Simulation summary

With r2SCAN, we obtain for orthorhombic Sc3AlN4 in Cmmm a bulk modulus of 221 GPa.

Calculations on Ir4Ga3Al in P4/mmm with PBEsol yield a bulk modulus of 244 GPa.

Calculations on tetragonal TaVTi4Ga2 in I4/mmm with r2SCAN (remark: without LO-TO splitting) yield a highest Γ-point phonon frequency of 278 cm⁻¹.

Calculations on PtNi5 in P-6m2 with PET-OMat-S (machine-learned potential) yield a formation energy per atom of 0.06 eV/atom.

Calculations on tetragonal RuAl in I4_1/amd with WC yield a computed electronic band gap of 0.00 eV. Experimentally, RuAl (Pm-3m) has a band gap of 0 eV (metallic, no gap).

With r2SCAN+D3(BJ), we obtain for CsNO3 in Pmmn a wavenumber of the lowest-lying optical phonon at the Brillouin zone centre (negative if imaginary) of 44.32 cm⁻¹, a mean high-frequency relative permittivity of 2.441 and a long-wavelength refractive index n_∞ averaged over polarisation directions of 1.562. In the lab, CsNO3 (hexagonal, P31) shows a refractive index of 1.55.

With r2SCAN, we obtain for hexagonal Ti2MoC2Si in P-6m2 a formation energy per atom of -0.74 eV/atom.

Calculations on trigonal CaZnO2 in P3_121 with PBEsol yield a c33 of 146.2 GPa, a c44 of 27.44 GPa, a polycrystalline Poisson's ratio ν (Hill average) of 0.426, a polycrystalline longitudinal sound velocity of 5.640 km s⁻¹, a polycrystalline transverse sound velocity of 2.020 km s⁻¹ and a θ_D from the mean sound velocity of 286.2 K.